BaCoF4 (Cmc21): calculated and measured properties

Volume: calculated: HSE06+D3 14.79 Å³/atom; PBE0 15.23 Å³/atom; r2SCAN+D4 14.71 Å³/atom; r2SCAN+D3 14.65 Å³/atom; MACE-MPA-0 (machine-learned potential) 16.3 Å³/atom; HSEsol 14.58 Å³/atom; DFT-PBE 15.53 Å³/atom; revPBE+D3 15.56 Å³/atom; DFT (LDA) 13.59 Å³/atom; r2SCAN+rVV10 14.49 Å³/atom; r2SCAN+U 14.94 Å³/atom; DFT-HSE06 15.26 Å³/atom; BLYP 16.1 Å³/atom; DFT-PBEsol 14.59 Å³/atom | experiment: 15.11 Å³/atom (296 K, diffraction); 15.02 Å³/atom (diffraction)
Density: calculated: DFT-PBE 4.85 g/cm³; DFT-r2SCAN 5.082 g/cm³; r2SCAN+U 5.04 g/cm³ | experiment: 4.98 g/cm³ (single crystal)